First-principles data

Cs5AgCl4 in I4/mmm, -1.6% uniaxial strain along [001] / PBEsol (remark: without LO-TO splitting) / ω$_{max}$(Γ): 143 cm⁻¹
orthorhombic PtGe$_{2}$ (platinum digermanide) in Pnnm, uniaxial strain ∥ [001]: +3.6% / HSE06 / atomic volume: 18 Å3/atom [experiment: unstrained PtGe2 (Pnnm): volume = 17.39 Å³/atom (diffraction)]
orthorhombic AgAlO$_{2}$ (silver aluminum oxide) in Pna2$_{1}$, uniaxial strain ∥ [001]: +4.5% / SCAN0 / theoretical min. direct gap: 3.508 eV
orthorhombic NiPt$_{2}$Cu in Pmmm / LDA / theoretical electronic band gap: 0.0 eV
cubic ordered Mg$_{0.75}$Hg$_{0.25}$Te in P$\bar{4}$3m, uniaxial strain ∥ [001]: -1.5% / r²SCAN+D3(BJ) / theoretical electronic band gap: 1.5 eV
tetragonal Zr$_{2}$Sn in I4/mmm / HSE06 / elastic tensor component C$_{13}$: 73.90 GPa / elastic tensor component C$_{33}$: 182.9 GPa / elastic tensor component C$_{44}$: 84.39 GPa / Poisson's ratio (Voigt–Reuss–Hill average): 0.265
face-centered cubic gold, uniaxial strain ∥ [001]: +1.5% / PBEsol / N(E) within ~0.2 eV of E$_{F}$: 0.285 states/eV per atom / average Fermi velocity: 13.37 10⁵ m/s / ħω_p (directional average): 8.919 eV / free-carrier plasma energy in the ab plane: 8.920 eV / Drude plasma energy ħω_p along the c axis: 8.916 eV / direction-averaged ρλ: 8.370 10⁻¹⁶ Ω m² [experiment: unstrained Au (Fm-3m): plasma energy = 8.9 eV (Drude fit with constant interband permittivity), plasma energy = 8.6 eV (Drude model), plasma energy = 8.89 eV (Drude fit to optical data)]
orthorhombic NbAl in Cmmm / r²SCAN+rVV10 / atomic volume: 17 Å3/atom
orthorhombic TiAl$_{5}$ in Amm2 / HSE03 / N(E) within ~0.2 eV of E$_{F}$: 0.465 states/eV per atom
Pd5Al3 in Cmmm / r2SCAN / EPC constant λ: 0.334 / electron MFP at 300 K: 10.63 nm
trigonal AcCuTeO$_{6}$ in P312 / r²SCAN+rVV10 / CBM effective mass: 1.50 m_e
hexagonal YInO$_{3}$ (yttrium indate) in P6$_{3}$/mmc, lattice fixed to that of LaInO$_{3}$ / HSE06 / theoretical electronic band gap: 3.2 eV [experiment: unstrained YInO3 (P63cm): band gap = 3.8 eV (powder, diffuse reflectance edge)]